Simulation summary

Crystal	Space group	System	Theory	Remark	Result	expt.
Cu<sub>2</sub>SnS<sub>3</sub>	Cm	Imm2 order	DFT-PBEsol	-	average volume per atom 19.6 Å3/atom	Cu2SnS3 (Cc): volume = 20.06 Å³/atom (293 K, diffraction)
SnO	Cmce	-	MACE-MPA-0 (machine-learned potential)	doubtful: it includes the strain energy of another functional's geometry	heat of formation -1.28 eV atom⁻¹	SnO (tetragonal, P4/nmm): formation enthalpy = -286 kJ/mol
Bi2S3	Pnma	-2% uniaxial strain along [010]	PBE+D3(BJ)	-	maximum first-shell bond length around bismuth 3.246 angstrom; ⟨ε<sub>⊥</sub>⟩ 0.690 %	-
Fe3CoPt3	Cm	-	EAM (force field)	-	incompressibility 156 GPa	-
ordered In<sub>0.5</sub>Al<sub>0.5</sub>Sb	Pmc2<sub>1</sub>	-	PET-OMat-S (machine-learned potential)	-	average volume per atom 33.2 Å3/atom	-
LaB<sub>2</sub>C<sub>2</sub>	P4/mbm	+1.5% uniaxial strain along [110]	DFT-r2SCAN	-	computed bandgap 0.00 eV	-
MgSnO<sub>2</sub>	P2<sub>1</sub>/m	-1% uniaxial strain along [010]	revPBE+D3(BJ)	-	conduction-band effective mass 0.59 mₑ	-
In<sub>7</sub>BP<sub>6</sub>As<sub>2</sub>	Pm	-	GFN1-xTB (tight binding)	without LO-TO splitting	top zone-centre optical mode 564 cm-1	-
Li2PbNAs	P4/mmm	-	optB88-vdW	-	lowest zone-center optical phonon frequency (negative if imaginary) -52.38 cm-1	-
AuInSn	Amm2	+2% uniaxial strain along [001], other dimensions held	DFT-PBEsol	-	mean density of states in a window of roughly ±0.4 eV centred on E<sub>F</sub> 0.385 states/eV per atom; strain energy E<sub>s</sub> 2.323 meV atom⁻¹; σ<sub>uniaxial</sub> (tensile > 0) 1.974 GPa	-
Nb<sub>2</sub>ZrCN<sub>2</sub>	I4/mmm	-	DFT-PBEsol	-	calculated density 7.860 g cm⁻³; mean distance to the closest neighbouring atom 2.198 angstrom; unit-cell parameter a 3.170 angstrom; c-axis length 13.33 angstrom; average distance from the Nb site to its 6 nearest neighbors 2.229 angstrom	-
FeF3	Pm-3m	-	DFT-PBEsol	-	largest local magnetic moment (spin contribution) 3.901 μ_B	FeF3 (pyrochlore, Fd-3m): ordered moment = 3.32 μB (for Fe, neutron diffraction)
TaNbO<sub>5</sub>	Pm	+0.75% biaxial strain in the (001) plane	MACE-MPA-0 (machine-learned potential)	-	average volume per atom 14.5 Å3/atom	-
CoCu<sub>3</sub>Al<sub>5</sub>	P2/m	at 2 GPa	DFT-PBEsol	-	unit-cell parameter a 4.931 angstrom; cell length b 4.020 angstrom; c-axis length 6.760 angstrom; calculated density 4.767 g cm⁻³; mean distance to the closest neighbouring atom 2.370 angstrom; minimum distance from Al to its nearest neighbors 2.320 angstrom	-
Ag<sub>5</sub>MnO<sub>4</sub>	Pmn2<sub>1</sub>	-	DFT-r2SCAN	-	net magnetization 0.40 μ_B/atom	-
Ga<sub>2</sub>AsCl	Pmn2<sub>1</sub>	-2% biaxial strain in the (001) plane	DFT-PBEsol	-	maximum first-shell bond length around chlorine 2.546 angstrom; relative change in the (001) interplanar spacing 1.977 %	-
NiFe<sub>2</sub>IrO<sub>6</sub>	P-1	-	DFT-r2SCAN	-	net magnetization 0.10 μ_B/atom	-
AuGaSeTe	R3m	+1% biaxial strain in the (0001) plane	TPSS	-	mean density of states in a window of roughly ±0.2 eV centred on E<sub>F</sub> 0.177 states/eV per atom; ⟨v<sub>F</sub>⟩ 3.774 10⁵ m/s	-
Cd2AsBr	P3m1	-	DFT-PBE	-	heat of formation -0.37 eV atom⁻¹	-
InGaO<sub>3</sub>	R32	+1.5% biaxial strain in the (10-10) plane	DFT-PBEsol	-	c-axis length 14.12 angstrom; calculated density 6.772 g cm⁻³; mean distance to the closest neighbouring atom 2.032 angstrom; minimum distance from O to its nearest neighbors 1.976 angstrom; maximum first-shell bond length around oxygen 2.110 angstrom; relative change in the (10-10) interplanar spacing -1.297 %	-
SnBi<sub>2</sub>Se<sub>2</sub>Te<sub>2</sub>	R3m	-	SevenNet-l3i5 (machine-learned potential)	doubtful: it includes the strain energy of another functional's geometry	heat of formation -0.31 eV atom⁻¹	-
WSeTe	Cm	-0.8% biaxial strain in the (001) plane	rVV10	-	maximum first-shell bond length around tellurium 2.767 angstrom; relative change in the (001) interplanar spacing 0.319 %	-
ZnSiN2	R3m	-3% biaxial strain in the (0001) plane, other dimensions held	DFT-PBE	doubtful	ε<sub>∞</sub> (isotropic average) 5.772	-
MoTa<sub>2</sub>VO<sub>8</sub>	Cm	+1% biaxial strain in the (001) plane, other dimensions held	DFT-PBE	-	mean distance to the closest neighbouring atom 1.933 angstrom; minimum distance from Mo to its nearest neighbors 1.777 angstrom; maximum first-shell bond length around molybdenum 1.777 angstrom	-